Simulation summary

| Crystal | Symmetry | Method | Remark | Result | experiment |
|---|---|---|---|---|---|
| MnO | I4̄m2, tetragonal | DFT (PBE) | - | site magnetic moment (max.) 3.66 μ_B; μ_0M_s 0.00 T; magnitude of the spin polarization at the Fermi level 0.0 %; energy advantage of parallel spin alignment over the best alternative arrangement -403 meV per magnetic atom | MnO (rocksalt with rhombohedral distortion below the Neel temperature, Fm-3m): ordered moment = 4.892 μB (for Mn) |
| half-Heusler MnIrSb | F-43m | r2SCAN meta-GGA | the magnetic order is undecided | site magnetic moment (max.) 3.80 μ_B; μ_0M_s 0.70 T; magnitude of the spin polarization at the Fermi level 17 %; energy advantage of parallel spin alignment over the best alternative arrangement 1 meV per magnetic atom | saturation moment per atom = 1.27 μB (C1_b half-Heusler) |
| LiNiFeV₂O₈ | P1̄, triclinic | r2SCAN meta-GGA | - | site magnetic moment (max.) 3.91 μ_B; μ_0M_s 0.00 T; energy advantage of parallel spin alignment over the best alternative arrangement -7 meV per magnetic atom | - |
| La2YMn3P3O3 | Cmme | r2SCAN meta-GGA | - | site magnetic moment (max.) 3.69 μ_B; μ_0M_s 0.00 T; energy advantage of parallel spin alignment over the best alternative arrangement -522 meV per magnetic atom | - |
| Co₂(PO₄)F | C2/m, monoclinic | r²SCAN+U+rVV10 | - | site magnetic moment (max.) 2.62 μ_B; μ_0M_s 0.00 T; energy advantage of parallel spin alignment over the best alternative arrangement -8 meV per magnetic atom | - |
| GdAgS₂ | R3̄m, rhombohedral | r²SCAN+rVV10 | - | site magnetic moment (max.) 6.95 μ_B; μ_0M_s 0.00 T; energy advantage of parallel spin alignment over the best alternative arrangement -3 meV per magnetic atom | - |
| RbLiMnO₃ | Cmcm, orthorhombic | r²SCAN+U | - | site magnetic moment (max.) 2.36 μ_B; μ_0M_s 0.00 T; energy advantage of parallel spin alignment over the best alternative arrangement -7 meV per magnetic atom | - |
| CrO₂ | I4̄2d, tetragonal | r²SCAN+U | - | site magnetic moment (max.) 1.65 μ_B; μ_0M_s 0.46 T; magnitude of the spin polarization at the Fermi level 100 %; energy advantage of parallel spin alignment over the best alternative arrangement 22 meV per magnetic atom | CrO2 (rutile, P42/mnm): saturation magnetisation = 0.647 T (293 K) |
| FeN | P4₂/mmc, tetragonal | r2SCAN meta-GGA | - | site magnetic moment (max.) 2.64 μ_B; μ_0M_s 0.00 T; magnitude of the spin polarization at the Fermi level 0.0 %; energy advantage of parallel spin alignment over the best alternative arrangement -17 meV per magnetic atom | - |
| SrOs₂O₇ | I4/mmm, tetragonal | r2SCAN meta-GGA | - | site magnetic moment (max.) 0.45 μ_B; μ_0M_s 0.00 T; magnitude of the spin polarization at the Fermi level 0.0 %; energy advantage of parallel spin alignment over the best alternative arrangement -10 meV per magnetic atom | - |
| Ta₂VPt | Ama2, orthorhombic | DFT (PBEsol) | the magnetic order is undecided | site magnetic moment (max.) 0.21 μ_B; μ_0M_s 0.05 T; magnitude of the spin polarization at the Fermi level 12 %; energy advantage of parallel spin alignment over the best alternative arrangement 1 meV per magnetic atom | - |
| ScTi₂Se₄ | Cmmm, orthorhombic | r2SCAN meta-GGA | - | site magnetic moment (max.) 1.02 μ_B; μ_0M_s 0.00 T; magnitude of the spin polarization at the Fermi level 0.0 %; energy advantage of parallel spin alignment over the best alternative arrangement -62.9 meV per magnetic atom | - |